Simulation summary

Compound; Space group; Case; Method; Remark; Result; observed
MnPd2In; Fm-3m, #225; -; LDA; -; cell volume per atom 15.2 Å^3/atom; -
MoBiAs; Cmc21, #36; -; PET-MAD-S 1.6 (machine-learned potential); -; min. optical phonon freq. at Γ (imag. as negative) 73.09 cm-1; -
NaLi2BrI2; I4/mmm; at 1 GPa; r2SCAN; -; low-frequency dielectric constant 15.4; -
CrAs2; C2/m, #12; uniaxial [001] strain of +1.5%; PBEsol; -; min. optical phonon freq. at Γ (imag. as negative) 133.5 cm-1; -
Ti4Cu3Hg; I4/mmm, #139; -; PBEsol; -; heat of formation -0.04 eV atom⁻¹; -
CsBiS2; R-3m; -; PET-OMat-S (machine-learned potential); -; cell volume per atom 31.2 Å^3/atom; -
Cu2SnS3; Cc, #9; uniaxial [001] strain of +0.5%; MACE-MPA-0+D3(BJ) (machine-learned potential); -; cell volume per atom 19.5 Å^3/atom; unstrained Cu2SnS3 (Cc): volume 20.11 Å³/atom (diffraction)
V4Al3; I4/mmm, #139; -; r2SCAN; -; cell volume per atom 14.2 Å^3/atom; -
In3GaTeS3; Pm, #6; under biaxial strain of +1.5% in the (001) plane, other dimensions fixed; HSE06; -; calculated E_g^dir 2.060 eV; -
InFeBr6; P-1, #2; -; r²SCAN+rVV10; -; cell volume per atom 27.0 Å^3/atom; -
ScSbSe; P4/nmm, #129; uniaxial [001] strain of +4.5%; PBEsol; -; min. optical phonon freq. at Γ (imag. as negative) 45.54 cm-1; -
ZrTaSnS6; P3m1, #156; constrained to the ZrTaSnSe6 lattice; r2SCAN; -; average DOS within approximately ±0.2 eV of the Fermi level 0.308 states/eV per atom; -
YMn2Ga2C; P4/mmm, #123; uniaxial [100] strain of -2%; r2SCAN; -; "lattice constant c 5.574 angstrom; density 6.545 g/cm^3; average distance from each atom to its closest neighbor 2.271 angstrom; minimum first-shell distance around Y 2.787 angstrom; longest Y–X distance (X = first-shell neighbor) 3.443 angstrom; average Poisson strain 0.535 %"; -
AgTlSnF6; P312; -; r2SCAN; -; "average ε_∞ 2.387; long-wavelength refractive index n_∞ averaged over polarisation directions 1.545; birefringence n_∥ − n_⊥ relative to the optic axis -0.029"; -
InGa5P6; P-4m2; on the lattice of InGa5As6; r²SCAN+D4; -; calculated energy band gap 1.08 eV; -
AlNbO4; P2/c, #13; under biaxial strain of +1% in the (100) plane; r2SCAN; without LO-TO splitting; highest-frequency Γ mode without LO–TO splitting 843 cm-1; -